Compound	Symmetry	System	experiment	Theory	Remark	Calculated band gap [eV]
Ca$_{2}$PbO$_{4}$ (calcium plumbate)	Pbam	-	band gap 2.94 eV (orthorhombic, powder)	PBEsol	-	1.45
ordered W$_{0.5}$Mo$_{0.5}$O$_{3}$	Pm	-	-	HSE06@PBE	-	2.96
GeTe (germanium telluride)	-	slab cut parallel to the (11-20) plane, about 10 Å thick	-	PBEsol	-	0.53
Li2ClF	P4/mmm	(110) surface, 11.9 Å film	-	PBEsol	doubtful: the cells may differ in a second way, such as a distortion that only some of them made, so their differences needn't come from the stated change	6.24
SnGeSb4Te8	-	sheet	-	r²SCAN	-	0.58
BiSbAsPO$_{10}$	P1	-	-	HSE06	-	2.59
TiO2-II	Pbcn	-	TiO2 (Pbcn): band gap 3.18 eV (powder, nanostructure, valence-loss EELS and UV-VIS diffuse reflectance)	PBE0	-	4.97
CoPd	C2/m	(100) surface, 13.1 Å film	bulk Pd0.5Co0.5 (alloy): band gap 0 eV (metallic, no gap)	PBE	-	0.00
gamma-lithium aluminum oxide	-	-	-	revTPSS	-	4.77
Al$_{6}$As$_{2}$PSb$_{3}$	P31m	-	-	HSE06@PBE	-	0.94
zincblende boron phosphide	F-43m	-	band gap 2.1 eV (zincblende, 300 K)	LDA	-	1.17
YAlInN3	P3m1	(11-20) surface, 4.8 Å film	-	r²SCAN0	-	1.76